DFT results

Within r²SCAN, the alpha-cristobalite silica(112) surface is found to have a surface energy σ of 1.71 J/m2. When SiO2 (phase not stated) is measured, the mean surface energy is 0.287 J/m².
Within r²SCAN, the Vac_Be^0 defect in orthorhombic BeCN2 [Pnma, #62] (Be-rich) is found to have a formation energy E_f of 6.95 eV.
Within r²SCAN, tetragonal BaMn3Co8Si3P2 [P4/mmm, #123] is found to have a volume of 13.1 A^3/atom.
Within r2SCAN+U, rhombohedral Pb2HfO4 [R-3m, #166] is found to have a volume of 16.9 A^3/atom.
Within r²SCAN, RbKBa5Nb8O26 [P4/mmm] is found to have a modulus of rigidity of 25 GPa and a Young's modulus (Y) of 66 GPa.
Within r²SCAN, rhombohedral ordered Ba0.25Sr0.75Te0.5Se0.5 [R-3m, #166] is found to have a K_0 of 38 GPa.
Fe3AlSi2 [P4/mmm] was studied in r²SCAN, where its heat of formation equals -0.27 eV per atom.
Within the study of adsorption in HSE06 (starting from r2SCAN's structures), the rhombohedral Zr3N2(01-12) surface [R-3c, #167] is found to have a hydrogen adsorption energy calculated with the HSE06 hybrid functional of -1.24 eV, a nitrogen adsorption energy calculated with the HSE06 hybrid functional of -2.31 eV and a hydrogen adsorption energy minus nitrogen adsorption energy with the HSE06 hybrid functional of 1.07 eV.
the tetragonal CoPd(102) surface [P4/nmm, #129] was studied in r²SCAN, where its surface energy σ equals 1.72 J/m2.
The (001) surface of Ta2NbW6Os [P4/mmm] was studied in r²SCAN, where its E_vac − E_F equals 3.69 eV.
Within r²SCAN, the H_i defect in cubic Hf3NbFe4Sn4 [P-43m, #215] is found to have a net cell magnetic moment change ΔM for one added H atom of -0.97 Bohr magnetons and a decrease in total magnetic moment on adding one H atom of 0.97 Bohr magnetons.
Within r²SCAN, triclinic Ba7Sr6Hg(O2)14 [P1, #1] is found to have a high-frequency dielectric constant ε_∞ (r2SCAN) of 3.46.
the monoclinic CoNi3Ge4(011) surface [Pm, #6] was studied in r²SCAN (remark: on the first side of (011), next to Co), where its H2 dissociation barrier relative to the adsorbed molecule at the r2SCAN level equals 0.07 eV and its r2SCAN transition-state energy for H2 dissociation equals -0.26 eV.
Within r²SCAN, tetragonal ReSbO5 [I-4, #82] is found to have a crystallographic density D_x of 4.93 g/cm^3, an E_hull (compound itself excluded from the hull) of 93 meV atom⁻¹ and an energy of cohesion of 5.03 eV per atom.
monoclinic MgNiPt4Zn4 [Pm, #6] was studied in r²SCAN, where its K_0 equals 174 GPa.
Sr8La4Cu3O6N6 [Immm] was studied in r²SCAN, where its surface energy γ of the lowest-energy face in its most stable termination equals 0.58 J/m2.
the hexagonal ScPd3(20-21) surface [P63/mmc, #194] was studied in r²SCAN, where its surface energy σ equals 1.69 J/m2.
Cu3Au-type ZrIr3 was studied in r²SCAN, where its volume equals 15.5 A^3/atom. In the lab, it shows a volume of 15.33 Å³/atom (diffraction).
Cu5Sn4 [Imm2] was studied in r²SCAN, where its magnetic moment equals 0.00 μB per atom.
Within r²SCAN, the (011) face of orthorhombic CoGe (cobalt monogermanide) [Pnma, #62] (remark: on (011), nearest to Co) is found to have a H2 dissociation barrier relative to the adsorbed molecule at the r2SCAN level of 0.11 eV, a r2SCAN transition-state energy for H2 dissociation of -0.32 eV and a r²SCAN co-adsorption energy of adjacent H2 fragments of -0.55 eV.
Within HSE, rhombohedral AgCuAl2O4 [R-3m, #166] is found to have a calculated bandgap of 2.40 eV.
rhombohedral Li2Mg3W5N10 [R3m, #160] was studied in r²SCAN, where its magnetic moment equals 0.00 μB per atom.
Within r²SCAN, hexagonal Cu3Sn [P63/mmc, #194] is found to have a volume of 14.0 A^3/atom. Measurements on Cu3Sn (Cmcm) find a volume of 14.29 Å³/atom (293 K, diffraction).
Within r2SCAN+U, monoclinic Ge2MoO6 [P21/c, #14] (remark: the magnetic order is undecided) is found to have a max. atomic moment of 1.13 Bohr magnetons, a magnetisation μ_0M of 0.26 T and an E(lowest non-FM order) − E(FM) of 0.0 meV per magnetic atom.
Within r2SCANh, trigonal MgV2O6 (magnesium metavanadate) [P-3, #147] is found to have a heat of formation of -2.65 eV per atom. When MgV2O6 (C2/m) is measured, the formation enthalpy is -2200 kJ/mol (298 K, Kubaschewski's thermochemical tables).
Within r2SCAN+rVV10, triclinic Li2SbAsO4F4 [P-1, #2] is found to have a modulus of rigidity of 74 GPa and a Young's modulus (Y) of 179 GPa.
Sr8Bi3SbO18 [P-1] was studied in HSE, where its calculated bandgap equals 2.11 eV.
trigonal In19Se18 [P-3m1, #164] was studied in r2SCAN+rVV10, where its magnetic moment equals 0.00 μB per atom.
Within r²SCAN, the hexagonal BeMoN2(0001) surface [P63mc, #186] (remark: may be polar) is found to have a surface energy σ of 2.33 J/m2.
triclinic Cs2LuYSi2S8 [P1, #1] was studied in r²SCAN, where its heat of formation equals -1.65 eV per atom.
rhombohedral Li3Au28Zn18In7 [R3, #146] was studied in r²SCAN, where its K_0 equals 108 GPa.
Within DD-RSH-CAM with spin-orbit coupling, Cs4NbSbS3 [R3m] is found to have a calculated bandgap of 2.60 eV.